First-principles data

With HLE17, we obtain for TePBr [P3m1, No. 156] an average electron effective mass of 0.30 m_0.

Calculations on VMo2N3 [R32] with PET-OMAD-S (machine-learned potential) yield a S-wave velocity of the polycrystalline material of 4.331 km/s and a Debye temperature ΘD from the average sound velocity of 682.1 K.

With DFT (PBEsol), we obtain for Al₇GaN₈ [Cmmm, No. 65] (biaxially strained by -1% in the (001) plane) (remark: without LO-TO splitting) a highest Γ-point phonon frequency of 784 cm^-1.

With TM, we obtain for GaCuZr₆ [Pm-3, No. 200] a density of electronic states g(E) within roughly 0.2 eV on either side of the Fermi level of 0.898 states/eV per atom.

Calculations on Si₇C [Pmm2, No. 25] (same cell size and shape as Ge₇C) with HSE06 hybrid DFT (remark: without LO-TO splitting) yield a highest Γ-point phonon frequency of 635 cm^-1.

Calculations on Co₂CaGeP [I4mm, No. 107] (same cell size and shape as SrCo₂GeP) with BLYP yield a density of electronic states g(E) within roughly 0.2 eV on either side of the Fermi level of 0.501 states/eV per atom.

Calculations on AlInPd₂ [P4/mmm, No. 123] with TPSS (remark: doubtful) yield an average electron speed at the Fermi level of 8.740 10⁵ m/s.

Calculations on L1₂-ordered AgPt₃ with vdW-DF3-opt2 yield a volume per atom of 15.6 Å³ per atom. As measured, AgPt3 (Pm-3m) has a volume of 14.83 Å³/atom (diffraction).

Calculations on ZnAgHf [P-6m2, No. 187] with RPA@r2SCAN (remark: doubtful: it includes the strain energy of another functional's geometry) yield an enthalpy of formation of -0.05 eV per atom.

With HSE06+D3, we obtain for HgB₂C₈N₈ [P-3m1, No. 164] (biaxially strained by +3% in the (0001) plane) a calculated E_gap of 6.57 eV.

Calculations on In₃Hg₂Ag₃Te₈ [P-4, No. 81] with HSE06 hybrid DFT yield an enthalpy of formation of -0.38 eV per atom.

Calculations on CoTa₅ [C2/m, No. 12] with DFT (PBEsol) yield a density of electronic states g(E) within roughly 0.2 eV on either side of the Fermi level of 0.731 states/eV per atom, a VRH shear modulus G of 76.96 GPa, a Young's modulus E in the Hill approximation of 206.6 GPa, a polycrystalline Poisson's ratio ν (Hill average) of 0.342, a longitudinal sound velocity vl (polycrystalline) of 4.437 km/s and a S-wave velocity of the polycrystalline material of 2.175 km/s.